- Mg2Cd8S6TeSe3 (No. 6), 2 GPa: PBEsol hole effective mass (harmonic mean over directions) 0.434 mₑ
- C14H30Cl2N4O8 (No. 1), 1 GPa: PET-MAD-S 1.6+D3(BJ) (machine-learned potential) (remark: without LO-TO splitting) highest phonon wavenumber at q = 0 (without LO–TO splitting) 3467 1/cm
- hematophanite (Pb4Fe3O8Cl), 3 GPa: BEEF-vdW average DOS within approximately ±0.4 eV of the Fermi level 0.407 states/eV per atom, near-E_F spin polarization -64.96 %, max. atomic spin moment m_s 3.634 Bohr magnetons; vs expt.: Pb4Fe3O8Cl (P4/mmm) at ambient pressure: ordered moment = 3.94 μB (for Fe, 10 K, neutron powder diffraction)
- CaLaPd2Si4 (No. 38): r2SCAN+rVV10 cell volume per atom 19 Å^3/atom